First-principles data

formula & symmetry & lab value & functional & remark & cell volume per atom [A^3/atom] \\
\hline
Y4Hf3 & I4/mmm & - & GGA-PBEsol & - & 26.2 \\
In3Al2P5 & Cm, no. 8 & - & HSE & - & 23.4 \\
Hf12TeS3 & P1, no. 1 & - & HSE & - & 19.8 \\
CoNiB2 & Pmc21 & - & optPBE-vdW & - & 8.0 \\
Cd2Zn3HgS5Te & P1, no. 1 & - & HSE & - & 24.0 \\
Os3Pd4 & C2/m, no. 12 & - & GGA-PBEsol & - & 14.2 \\
CsSrSbBr6 & P312, no. 149 & - & HSE & - & 45.2 \\
TiTe & Pnma, no. 62 & TiTe (P63/mmc): volume 20.34 Å³/atom (diffraction) & GGA-PBEsol & - & 20.6 \\
KIO2F2 & Pca21 & volume 17.53 Å³/atom (diffraction) & r²SCAN+D4 & - & 17.1 \\
K3H2Cl & P-3m1, no. 164 & - & r²SCAN & - & 25.8 \\
Ba4As2Se & Fd-3m & - & GGA-PBEsol & - & 44.2 \\
Hf8Au2SiGeC4 & Imm2 & - & PET-OMat-S (machine-learned potential) & - & 16.2 \\
Pb4SSeTe2 & Pmmm, no. 47 & - & GGA-PBEsol & - & 30.5 \\
Cs2BaHg2S4 & C2/m, no. 12 & - & r²SCAN & - & 32.5 \\
Cu2InSn & Pmmn, no. 59 & - & GGA-PBEsol & - & 18.1 \\
UCoP2 & P4/nmm, no. 129 & - & r²SCAN & doubtful & 16.1 \\
TiRhZn & Cmcm, no. 63 & - & GGA-PBEsol & - & 14.6 \\
SrCaCu4Al6 & P6/mmm & - & r²SCAN & - & 17.4 \\
Y2Au2Sn & P42/mnm, no. 136 & - & PET-MAD-S 1.6 (machine-learned potential) & - & 23.4 \\
Ni3PdB2 & Pm & - & r²SCAN & - & 10.1 \\
Cs3RbC4O4 & Amm2, no. 38 & - & MS-B86bl & - & 22.8 \\
Ni3InBi & P-6m2, no. 187 & - & r²SCAN & - & 16.2 \\
InGa4AlSb6 & Cm, no. 8 & - & r²SCAN & - & 29.9 \\
Co2ZrGe2 & Fmmm, no. 69 & - & HISS+SOC & - & 14.0 \\
W6Si3CN2 & P2 & - & HSE & - & 12.8 \\
Pb4SnSe2STe2 & Amm2, no. 38 & - & r²SCAN & - & 31.0 \\
Hf3Zr3Zn2O2 & Cm, no. 8 & - & MACE-MPA-0 (machine-learned potential) & - & 16.7 \\
InScTl2Se4 & P2/m, no. 10 & - & r²SCAN & - & 26.9 \\
TiCoSn & P63/mmc & TiCoSn (F-43m): volume 17.97 Å³/atom (diffraction) & GGA-PBEsol & - & 15.1 \\
YScPd & P-62m, no. 189 & - & GGA-PBEsol & - & 22.2 \\
Cd2Hg4S3Se3 & Cm, no. 8 & - & r²SCAN & - & 27.6 \\
InCuSnS3 & Ama2, no. 40 & - & GGA-PBEsol & - & 19.8 \\